Calculations on ordered In0.5Ga0.5Bi [P-4m2] with PBE+D4 yield a mean Fermi velocity of 6.755 10⁵ m/s.

With DFT (PBE), we obtain for the (11-20) surface of CoNiAl [P3m1] (3.9 Å film) a work function of 3.91 eV.

Experimentally, RuAl (Pm-3m) has a bulk modulus of 208 GPa (polycrystal, experimental column of Table 8). With r2SCAN meta-GGA, we obtain for B2 RuAl [Pm-3m] a bulk modulus of 221 GPa.

Calculations on a 2D form of Ga6SeS5 with DFT (PBE) yield a highest zone-centre vibration of the computed cell of 349.6 cm⁻¹.

Calculations on a thin (11-20)-oriented layer of Na2HCl (slab thickness ca. 7 Å, Miller indices {110} in the underlying cubic lattice, I substitution at the outermost Cl positions) with DFT (PBE) yield an ionization potential of 5.31 eV.

With DFT-LDA, we obtain for Pd replacing Ni in TiNiCu [I4mm] (sublattice concentration 1/9) a lattice constant a of 3.077 Å, a lattice constant c of 7.758 Å, a mean distance from the doped site to its 10 nearest neighbours of 2.577 Å and a change in volume per atom of 1.455 %.

With MS2, we obtain for neutral P on the Ga site (site 4 of 5) in InGa5P5Sb [P3m1] (36-atom simulation cell) (remark: doubtful) a net spin moment of the cell of 0.444 μB and a largest spin moment on one atom of 0.033 μB.

Calculations on a (010)-oriented surface of PdNi2 [Immm] (7.0 Å thick film) with DFT (PBEsol) yield a work function of 5.03 eV.

With DFT (PBE), we obtain for Ni2AlO4 [I4_1/amd] (remark: not the ground state) a lattice constant a of 5.711 Å and a lattice constant c of 8.364 Å.

With r2SCAN meta-GGA, we obtain for Se replacing N (site 1 of 6) in Hf2TiNb3N6 [P3m1] (sublattice concentration 1/24) (remark: doubtful) a substitution energy of 5.69 eV.

Calculations on a (11-20)-oriented surface of HgSnN2 [P3m1] (5.3 Å thick film) with DFT-LDA yield an electron affinity of 5.39 eV.

Measurements on VO2 (P42/mnm) find a = 4.551, c = 2.851 Å (rutile type). With DFT (PBEsol), we obtain for rutile VO2 a lattice constant a of 4.538 Å and a lattice constant c of 2.805 Å.

With DFT-LDA, we obtain for a (100)-oriented surface of KLaTi2O6 [I-42m] (11.1 Å thick film) an electron affinity of 3.99 eV.

Calculations on a (001)-oriented surface of rutile-type MgH2 (9.0 Å thick film) with r2SCAN+D4 yield an ionization potential of 5.73 eV.

Calculations on CsBaI3 [Pnma] with HSE06@PBE yield a calculated smallest direct gap of 4.713 eV.

With DFT (PBEsol), we obtain for a (010)-oriented surface of monoclinic NaOH [P2_1/m] (6.8 Å thick film) an electron affinity of 1.42 eV.

Calculations on Cd replacing Al in ordered Sc0.5Al0.5N [Cm] (in-plane biaxial strain of +1.5%, (10-10) orientation (pseudocubic {211}), 1-in-9 substitution) with PET-OMat-S (machine-learned potential) yield a substitution energy of 3.96 eV.

Calculations on a (010)-oriented surface of TiNbO4 [Cmmm] (13.5 Å thick film) with DFT (PBEsol) yield a surface energy of 0.57 J/m².

With DFT (PBE), we obtain for a (11-20)-oriented surface of MgScGaO4 [R3m] (8.3 Å thick film) a mean distance to the nearest neighbour of 1.956 Å, a distance between the film's outermost nuclei of 6.971 Å and a shortest distance between two atoms of 1.867 Å.

With DFT-LDA, we obtain for a 2D form of VAsBr [P3m1] (3-layer stack) a density of states within about 0.2 eV of the Fermi level of 1.004 states/eV per atom, a spin polarisation near the Fermi level of 2.39 % and a largest spin moment on one atom of 0.134 μB.

With DFT (PBE), we obtain for a 2D form of Hf2TaS5Se [Cm] (1L) a density of states within about 0.2 eV of the Fermi level of 0.297 states/eV per atom.

With DFT (PBEsol), we obtain for ordered In0.5Al0.5Sb [P-4m2] a volume of 31.8 Å³ per atom.

With DFT (PBE), we obtain for a (10-10)-oriented surface of layered hexagonal AlN (17.2 Å thick film) a surface energy of 1.86 J/m².

Calculations on a thin (001)-oriented layer of SnO2 (approximately 8 Å thick) with HSE06 hybrid DFT yield a calculated smallest direct gap of 1.995 eV.